Simulation summary

## PbFBr in P4/nmm
DD-r2SCANH results
calculated direct band gap: 4.188 eV

## orthorhombic ZrLi2Rb2S4 in No. 21
PET-MAD-S 1.6+D3(BJ) (machine-learned potential) results
shear modulus (VRH average): 12.37 GPa
Young's modulus (Voigt–Reuss–Hill average): 30.76 GPa
Poisson's ratio (Hill): 0.243
longitudinal wave speed cL in a polycrystal: 3.586 km/s
speed of sound (shear waves, polycrystal): 2.089 km/s
Debye temperature from elastic constants: 232.0 K

## trigonal GeSb4S7 in No. 164, +1.5% (0001) biaxial strain
r2SCAN0 results
calculated direct band gap: 1.546 eV

## tetragonal Cu3Pd2Ni2Ti in No. 99
PET-OMat-S (machine-learned potential) results
shear modulus (VRH average): 66.06 GPa
Young's modulus (Voigt–Reuss–Hill average): 174.8 GPa
single-crystal elastic constant C11: 236.8 GPa
single-crystal elastic constant C12: 114.8 GPa
single-crystal elastic constant C13: 145.4 GPa
single-crystal elastic constant C33: 196.5 GPa

## orthorhombic Cu4AuIr in No. 47
GGA-PBEsol results
calculated bandgap energy: 0.00 eV

## tetragonal Bi5Ir5Ta4 in No. 82
MACE-MPA-0+D3(BJ) (machine-learned potential) results
bulk elastic modulus: 113 GPa

## tetragonal ZnNaK2F6 in No. 87
r²SCAN results
remark: doubtful
single-crystal elastic constant C33: 90.26 GPa
single-crystal elastic constant C44: 19.14 GPa
Poisson's ratio (Hill): 0.302
longitudinal wave speed cL in a polycrystal: 4.935 km/s
speed of sound (shear waves, polycrystal): 2.629 km/s
Debye temperature from elastic constants: 362.3 K

## orthorhombic Ga2STe2 in No. 44
optB88-vdW results
hole eff. mass (directional harmonic avg.): 0.437 mₑ

## triclinic WSeTe in No. 2, atomic ordering with P-1 symmetry
r2SCAN+D3(BJ) results
mean atomic volume: 23.9 Å³ per atom

## Mo2AlN in P63/mmc, +1% biaxial strain in the (11-20) plane
GGA-PBEsol results
electronic density of states near the Fermi level (within about 0.2 eV): 0.714 states/eV per atom
strain energy Es: 1.279 meV per atom
average of the two in-plane principal stresses (tension taken as positive): 2.754 GPa

## A15 Nb3Sn in Pm-3n, +3% biaxial strain in the (001) plane
MACE-MPA-0 (machine-learned potential) results
mean atomic volume: 19.8 Å³ per atom
lab value: unstrained Nb3Sn (Pm-3n): volume 18.64 Å³/atom (diffraction)

## rhombohedral Ni3Te4 in No. 166, under 5 GPa
r2SCAN-L results
electronic density of states near the Fermi level (within about 0.2 eV): 0.690 states/eV per atom

## monoclinic BiZn2Pd8 in No. 12
GGA-PBEsol results
electronic density of states near the Fermi level (within about 0.4 eV): 0.510 states/eV per atom

## rhombohedral AlErH6 in No. 166
SevenNet-l3i5 (machine-learned potential) results
mean atomic volume: 8.4 Å³ per atom

## cubic Ba2KO6Br in No. 225
PBE0 results
calculated bandgap energy: 4.09 eV

## hexagonal In3CuRh2Y3 in No. 189
PET-OMAD-S (machine-learned potential) results
shear modulus (VRH average): 36.79 GPa
Young's modulus (Voigt–Reuss–Hill average): 97.57 GPa
single-crystal elastic constant C11: 138.0 GPa
single-crystal elastic constant C12: 67.42 GPa
single-crystal elastic constant C13: 78.93 GPa
single-crystal elastic constant C33: 115.4 GPa

## Mn5FePt2Ni8 in P-1, -3% biaxial strain in the (001) plane
SevenNet-l3i5 (machine-learned potential) results
mean atomic volume: 11.8 Å³ per atom

## tetragonal OsCoBa2O6 in No. 123, P4/mmm site ordering, fraction of unlike pairs = 33%
LDA results
remark: doubtful: it includes the strain energy of another functional's geometry
energy relative to the Fm-3m ordering: 26.06 meV per atom

## InAl4As4Sb in I-4m2, +2.4% biaxial strain in the (001) plane
HSE results
perpendicular strain ε⊥ along the (001) normal: -2.421 %

## trigonal V3TiS5Te3 in No. 156
r2SCAN+D3(BJ) results
mean atomic volume: 20.7 Å³ per atom

## rhombohedral Pd3SeS5 in No. 146, at the lattice parameters of Pt3SeS5
r2SCAN+D3(BJ) results
⟨dNN⟩: 2.405 angstrom
mean distance d_avg of the 6 nearest atoms from the Pd site: 2.414 angstrom

## AuNi2VS4 in P-42m
HSE results
magnetic moment per atom: 0.25 μB per atom

## Pb2HgSe2Cl2 in C2/m
GGA-PBEsol results
calculated direct band gap: 1.780 eV

## triclinic Cd4Rb3CsO2Te4 in No. 1
GW (G0W0 from r2SCAN) results
calculated direct band gap: 2.563 eV

## monoclinic Sn3Pb4S6Se in No. 8, -2% uniaxial strain parallel to [010]
GGA-PBEsol results
mean atomic volume: 24.9 Å³ per atom

## tetragonal In4CoMn3 in No. 123, at the lattice parameters of Mn3CoSn4
GGA-PBEsol results
remark: doubtful
magnetic moment per atom: 1.12 μB per atom

## tetragonal MoZrSi in No. 139
PET-OMat-S (machine-learned potential) results
shear modulus (VRH average): 70.33 GPa
Young's modulus (Voigt–Reuss–Hill average): 185.7 GPa
single-crystal elastic constant C11: 227.1 GPa
single-crystal elastic constant C12: 189.0 GPa
single-crystal elastic constant C13: 97.58 GPa
single-crystal elastic constant C33: 324.1 GPa

## orthorhombic bismuth indate in No. 33, ε_biax = +2.25% in the (100) plane, all other strains zero
r²SCAN results
strong-absorption edge at α = 10 × 10⁴ cm⁻¹: 3.564 eV
optical reflectance for 589 nm light: 17.70 %
real part of the complex refractive index at 589 nm: 2.453
extinction coefficient k at 589 nm: 0.000
real part of the complex refractive index at 193 nm: 1.935
extinction coefficient k at 193 nm: 1.452

## monoclinic C22H12S2 in No. 4, under 2 GPa
HSE06+D3(BJ) results
electron effective mass m*: 1.56 mₑ

## K2CdSnCl6 in R3, on the lattice of K2CdSnBr6
HLE16 results
hole eff. mass (directional harmonic avg.): 2.110 mₑ

## hexagonal Pd2ZrSb in No. 194
GGA-PBEsol results
frequency of the lowest Γ-point optical mode (negative values denote imaginary frequencies): 62.81 cm⁻¹

## cubic AlAgNiHf in No. 216
HSE results
remark: without LO-TO splitting
top zone-centre optical mode: 296 cm⁻¹